Computed values

Q: What does r²SCAN+rVV10 with HSE06 band edges give for Se on In's site in In2Te2Se (space group Cc) (site 4a at 0.05 0.26 0.51, in the growth that favours it most)?
A: The formation energy with Fermi level at valence band top (charge +3) is 2.12 eV, the formation energy with Fermi level at valence band top (charge +2) is 1.39 eV, the formation energy with Fermi level at valence band top (charge +1) is 1.39 eV, the formation energy with Fermi level at valence band top (charge 0) is 1.84 eV and the formation energy with Fermi level at valence band top (charge -1) is 2.54 eV.

Q: What does hybrid DFT (HSE06) give for the (10-1) surface of Sn2TeSe6 (space group C2/m) (ending in half a plane of Se over half a plane of Se, Sn, Se and Sn, from the bulk band edges)?
A: The ionization energy is 5.97 eV.

Q: What does hybrid DFT (HSE06) give for ordered Hf0.25Zr0.75Se2 (space group No. 166)?
A: The calculated layer band gap is 1.17 eV.

Q: What does r²SCAN with HSE06 band edges give for a nitrogen atom occupying an oxygen lattice site in InSiO3 (space group No. 162) (in the growth that favours it most)?
A: The formation energy with Fermi level in mid gap is 2.58 eV.

Task: estimate the DFT (r2SCAN) result for the (100) surface of Ca5MgIn4 (space group P4/mmm) (ending in 5 Ca over MgIn4).
Answer: work function 2.66 eV

Q: What does DFT (r2SCAN) give for the (10-110) surface of YFe2O4 (space group R-3m) (ending in O over Fe (out of FeO), O, O (out of FeO), Y, FeO and O)?
A: The outer atoms move out from slab middle (O) is -0.38 Å.

Q: What does hybrid DFT (HSE06) give for MgC2S2O6F6 (space group No. 148)?
A: The calculated layer band gap is 8.73 eV.

Q: What does r²SCAN+U give for the (2-1-14) surface of InAlVF6 (space group P312) (ending in F over InAlVF4)?
A: The outer atoms move out from slab middle (F) is 0.40 Å.

Task: estimate the r²SCAN with HSE06 band edges result for a carbon atom occupying a nitrogen lattice site in cubic antiperovskite Ca3BiN.
Answer: zero phonon line (hole capture at charge -1) 0.56 eV, relaxation energy (hole capture at charge -1) 0.26 eV, mean phonon energy (hole capture at charge -1) 37 meV, lower bound on the Huang Rhys factor (hole capture at charge -1) 6.9, classical barrier to nonradiative capture (hole capture at charge -1) 0.09 eV and emission peak if radiative (hole capture at charge -1) 0.31 eV

Q: What does hybrid DFT (HSE06) give for B on Si's site next to interstitial H in β-Si3N4 (space group P63/m)?
A: The binding energy (positive if they attract) (B_Si(-1) + H_i(+1) → B_Si–H_i(0)) is 1.20 eV and the binding energy (positive if they attract) (B_Si(-1) + H_i(-1) → B_Si–H_i(-2)) is -0.38 eV.

Task: estimate the r²SCAN+rVV10 with HSE06 band edges result for interstitial O in PdSeO3 (space group C2/m) (in equilibrium with the phases into which the crystal would decompose) (remark: further charges may be stable).
Answer: formation energy with Fermi level in mid gap 2.19 eV

Task: estimate the DFT (r2SCAN) result for CsCl-type YbTl.
Answer: states at Fermi level with spin-orbit coupling 1.44 per eV per atom

Task: estimate the hybrid DFT (HSE06) result for a (40-1)-oriented MgGa4O7 surface (space group No. 15) (MgGa4O7 termination above MgGa4O7, from the bulk band edges).
Answer: ionization energy 8.62 eV

Q: What does DFT (r2SCAN) give for a (001)-oriented SrSiS3 surface (space group No. 12) (SrS3 termination above 2 Si)?
A: The tensile surface stress averaged over directions is 0.3 N/m.

Q: What does r²SCAN+rVV10 with HSE06 band edges give for a fluorine atom occupying a tellurium lattice site in CaAl2Te4 (space group No. 125) (in the growth that favours it most)?
A: The formation energy with Fermi level in mid gap is 1.52 eV.

Q: What does hybrid DFT (HSE06) give for the (110) surface of ZnInCrS4 (space group Imma) (ending in half a plane of Zn over S, from the bulk band edges)?
A: The electron affinity is 4.22 eV.

Task: estimate the hybrid DFT (HSE06) result for a defect pair of an iron atom occupying a gallium lattice site and an indium atom occupying a gallium lattice site in monoclinic Ga2O3.
Answer: transition level above valence band (+1/0) 0.68 eV, transition level below conduction band (+1/0) 3.50 eV, transition level above valence band (0/-1) 3.77 eV and transition level below conduction band (0/-1) 0.41 eV

Q: What does hybrid DFT (HSE06) give for a (110)-oriented chalcopyrite AgAlS2 surface (S termination above AgAl, from the bulk band edges)?
A: The electron affinity is 3.74 eV.

Task: estimate the DFT (r2SCAN) result for the fluorine–vacancy pair moving on the nitrogen sublattice in WC-type TaN.
Answer: migration barrier (within the (0 0 1) plane) 3.60 eV, top of the highest hop in which the guest moves 1.43 eV and upper bound on the migration barrier (in all three dimensions) 5.92 eV

Task: estimate the DFT (r2SCAN) result for a (10-10)-oriented 4H hexagonal perovskite BaRhO3 surface (half a layer of Ba2O2 termination above 2 O).
Answer: work function 3.45 eV

Task: estimate the hybrid DFT (HSE06) result for a (01-1)-oriented Lu2Cu(SO4)2(TeO3)2 surface (space group No. 2) (O termination above O, half a layer of S, O, O and Lu, from the bulk band edges).
Answer: electron affinity 5.92 eV

Q: What does r²SCAN+rVV10 with HSE06 band edges give for an oxygen vacancy in anti-Ruddlesden-Popper Ca4Sb2O (remark: further charges may be stable)?
A: The transition level above valence band (+1/0) is 1.00 eV and the transition level below conduction band (+1/0) is 0.54 eV.

Task: estimate the r²SCAN+rVV10 result for a (001)-oriented C2H2AgClN2S2 surface (space group No. 19) (S termination above Ag).
Answer: surface energy 0.34 J/m2

Q: What does hybrid DFT (HSE06) give for a (01-12)-oriented TlYTe2 surface (space group No. 166) (Te termination above TlY, from the bulk band edges)?
A: The ionization energy is 4.93 eV.

Task: estimate the hybrid DFT (HSE06) result for a lanthanum vacancy in La3CuSnSe7 (space group No. 173).
Answer: transition level above valence band (+1/-2) 0.59 eV, transition level below conduction band (+1/-2) 1.59 eV, transition level above valence band (-2/-3) 0.94 eV and transition level below conduction band (-2/-3) 1.24 eV

Q: What does DD-RSH-CAM give for a sulfur atom occupying an oxygen lattice site in Bi2O3 (space group No. 14) (site 4e at 0.07 0.13 0.82)?
A: The transition level above valence band (+4/+3) is 0.09 eV, the transition level below conduction band (+4/+3) is 3.81 eV, the transition level above valence band (+3/+2) is 1.33 eV, the transition level below conduction band (+3/+2) is 2.57 eV, the transition level above valence band (+2/0) is 1.44 eV and the transition level below conduction band (+2/0) is 2.45 eV.

Q: What does DFT (r2SCAN) give for BeZnSn2As4 (space group No. 82)?
A: The calculated least direct gap is 0.80 eV and the calculated band gap with spin-orbit coupling is 0.69 eV.

Task: estimate the DFT (r2SCAN) result for the (10-10) surface of RbCd(CO3)F (space group P-6m2) (ending in CdF over O, from the bulk band edges).
Answer: electron affinity 4.11 eV

Task: estimate the DFT (r2SCAN) result for a (010)-oriented alpha-La2W2O9 surface (2 O termination above La, from the bulk band edges).
Answer: electron affinity 3.38 eV

Task: estimate the hybrid DFT (HSE06) result for a sulfur atom occupying an oxygen lattice site in ZnSeO3 (space group No. 62) (site 8d at 0.19 0.08 0.37) (remark: further charges may be stable).
Answer: transition level above valence band (0/-4) 4.02 eV and transition level below conduction band (0/-4) 1.16 eV

Task: estimate the DFT (r2SCAN) result for the (110) surface of ZrPtSn (space group F-43m) (ending in ZrPtSn over ZrPtSn).
Answer: surface energy 1.92 J/m2

Task: estimate the DFT (r2SCAN) result for dolomite-type MgSn(BO3)2.
Answer: volume 9.6 Å³/atom
When it is measured, the volume is 9.55 Å³/atom (diffraction).